First-principles data

Q: What does DFT (PBEsol) give for a neutral P antisite on the Ga site (site 4 of 4) in Ga$_6$N$_5$P [R3] (relative to the pure elements, supercell of 24 atoms)?
A: The ΔE$_f$ is 3.41 eV.

Task: estimate the HISS result for a (1 1 0) slab of V$_3$W [Fm$\bar{3}$m] (4.3 Å thick film).
Answer: E$_{vac}$ − E$_F$ 4.71 eV

Task: estimate the r²SCAN-L result for the neutral Cu vacancy in Al$_2$Cu$_4$ScZn [P4/mmm] (calculated in a cell of 32 atoms).
Answer: average DOS within approximately ±0.4 eV of the Fermi level 0.370 states/eV per atom

Q: What does DFT (LDA) give for the neutral Ge vacancy (site 1 of 3) in ordered Si$_{0.5}$Ge$_{0.5}$ [P2$_1$/m] (48-atom cell, Ge-rich growth conditions) (remark: doubtful: it includes the strain energy of another functional's geometry)?
A: The ΔE$_f$ is 3.75 eV.

Q: What does SevenNet-l3i5 (machine-learned potential) give for a substitutional Se impurity at the Br site (next to 3 Mn) in Br$_4$FeMn [R$\bar{3}$m] (1 out of 16) (remark: doubtful: it includes the strain energy of another functional's geometry)?
A: The ΔE$_{sub}$ is 1.14 eV.

Q: What does hybrid DFT (HSE06) give for a (11$\bar{2}$0) slab of ordered Hg$_{0.25}$Zn$_{0.75}$S$_{0.75}$Te$_{0.25}$ [P3m1] (6.0 Å thick film)?
A: The mean NN distance is 2.353 Å, the extent of the slab's atomic coordinates along the surface normal is 4.759 Å and the shortest nearest-neighbor distance is 2.253 Å.

Task: estimate the BEEF-vdW result for the neutral Se vacancy (site 5 of 6) in GeIn$_2$Na$_2$Se$_6$ [Cc] (calculated in a cell of 44 atoms).
Answer: theoretical widest DOS gap near the Fermi level E$_F$ 1.542 eV and theoretical HOMO-LUMO gap 1.542 eV
Measurements on undoped GeIn2Na2Se6 (Cc) find a band gap of 2.47 eV (powder, UV-vis-NIR diffuse reflectance).

Task: estimate the PBEsol+D3(BJ) result for Br$_2$CsF [P4/mmm].
Answer: theoretical band gap 1.84 eV

Task: estimate the hybrid DFT (HSE06) result for a two-dimensional structure of ordered Hf$_{0.4}$Zr$_{0.6}$S$_{1.4}$Se$_{0.6}$.
Answer: valence band maximum below the vacuum level 6.54 eV

Q: What does hybrid DFT (HSE06) give for GaAl3SbPAs2 [Amm2]?
A: The ΔE$_f$ is -0.49 eV/atom.

Q: What does PBEsol+SOC give for a (1 0 0) slab of Mn$_4$P$_2$U [P4$_2$/mnm] (3.5 Å thick film) (remark: doubtful)?
A: The specific surface energy is 2.68 J m⁻².

Task: estimate the DFT (PBEsol) result for inverse perovskite Ba3PbO [Pm-3m].
Answer: bulk modulus B$_0$ 39 GPa